We ran HSE06@PBE on SrHCl (strontium hydride chloride) [P4/nmm] and found that its calculated VBM–CBM gap is 5.11 eV.

When MoO9Te2 [P4/mmm] is calculated with RPBE, the calculated VBM–CBM gap is 0.00 eV.

When KNiO3Y [Imm2] (at the lattice parameters of KYPdO3) is calculated with PBE, the calculated VBM–CBM gap is 0.00 eV.

We ran PBE on Co2MnTi [Fm-3m] (at the lattice parameters of Co2MnGa) and found that its calculated VBM–CBM gap is 0.00 eV.

When 2H-copper gallium oxide (ε_biax = +3% in the (0001) plane) is calculated with HSEsol, the calculated VBM–CBM gap is 2.20 eV. In the lab, unstrained CuGaO2 (delafossite) shows an optical gap of 3.6 eV (direct absorption edge).

We ran HSE06@PBE on Ga2SeS [P-6m2] and found that its calculated VBM–CBM gap is 2.00 eV.

We ran PBE0@PBE on S7SeSn4 [R3m] (+1.5% axial strain in the [1-100] direction) and found that its calculated VBM–CBM gap is 2.42 eV.

When Se2Te2WZr [P3m1] is calculated with r²SCAN, the calculated VBM–CBM gap is 0.00 eV.

When ClHOTi [Pmm2] (ε_biax = -0.8% in the (001) plane) is calculated with LDA, the calculated VBM–CBM gap is 0.00 eV.

When layered LiO2Ti (+0.8% axial strain in the [1-100] direction) is calculated with PBE, the calculated VBM–CBM gap is 0.00 eV.

When a sheet of GaSe (+1% biaxial strain in its plane) is calculated with HSE06, the calculated VBM–CBM gap is 2.84 eV.

We ran mBJ on CsCuF2 [R-3m] and found that its calculated VBM–CBM gap is 1.46 eV.

We ran HSE06@PBE on CO2 (carbon dioxide) [Fd-3m] and found that its calculated VBM–CBM gap is 5.88 eV.

When Cl4MgSr [R-3m] is calculated with HSE06@PBE, the calculated VBM–CBM gap is 5.09 eV.

We ran HSE06 on AlBNP [P3m1] and found that its calculated VBM–CBM gap is 2.13 eV.

When S4SnTi [P3m1] is calculated with r²SCAN, the calculated VBM–CBM gap is 0.72 eV.

We ran LAK on CoFeLa2O6 [P-1] and found that its calculated VBM–CBM gap is 1.55 eV.

We ran LDA on h-boron nitride [P63/mmc] (-0.8% axial strain in the [1-100] direction) and found that its calculated VBM–CBM gap is 3.43 eV. In the lab, unstrained BN (hexagonal, P63/mmc) shows a band gap of 5.9 eV.

When galena (lead sulfide) [Fm-3m] is calculated with GLLB-SC, the calculated VBM–CBM gap is 0.94 eV. Experimentally, it has a band gap of 0.41 eV (cubic, 298 K).

When Sc5In2N7 [C2/m] (+1.6% biaxial strain in the (010) plane, other dimensions held) is calculated with LDA, the calculated VBM–CBM gap is 0.79 eV.

When Ge6SSe2Te3 [C2/m] (pressurized to 1.5 GPa) is calculated with vdW-DF-cx, the calculated VBM–CBM gap is 0.23 eV.

We ran LDA on CoFe9Pt2 [P4/mmm] and found that its calculated VBM–CBM gap is 0.00 eV.

When cubic barium zirconate [Pm-3m] (ε_biax = +2% in the (111) plane) is calculated with HSE06, the calculated VBM–CBM gap is 4.35 eV. As measured, unstrained BaZrO3 (Pm-3m) has a band gap of 4.97 eV (powder, 295 K, diffuse reflectance).

When rutile cobalt(II) fluoride is calculated with HSE06, the calculated VBM–CBM gap is 4.97 eV.

We ran PBE on B2 MgAg [Pm-3m] (-1.5% uniaxial strain along [110]) and found that its calculated VBM–CBM gap is 0.00 eV. When unstrained MgAg (Pm-3m) is measured, the band gap is 0 eV (metallic, no gap).

When Mo4SSe7 [P3m1] (ε_biax = -1.2% in the (0001) plane) is calculated with HSE06@PBE, the calculated VBM–CBM gap is 1.07 eV.

We ran HSE06 on Se4Tl3V [I-43m] and found that its calculated VBM–CBM gap is 2.37 eV.

We ran PBE on CaO6PbSn2 [P4/mmm] and found that its calculated VBM–CBM gap is 1.70 eV.

We ran r²SCAN on a two-dimensional (2D) nanosheet of MoNbTe4 (+0.5% in-plane biaxial strain) and found that its calculated VBM–CBM gap is 0.00 eV.

When WSe3 (tungsten triselenide) [Cmcm] is calculated with r²SCAN, the calculated VBM–CBM gap is 0.00 eV.

We ran r²SCAN on MnO4V [Pmn21] (+6.75% [100]/[001] shear strain) and found that its calculated VBM–CBM gap is 0.00 eV.

We ran r²SCAN on hexagonal dinickel phosphide (uniaxial ε_[0001] = -3.6%, ε⊥ = 0) and found that its calculated VBM–CBM gap is 0.00 eV. In experiments on unstrained Ni2P (P-62m), the band gap is 0 eV (metallic, no gap).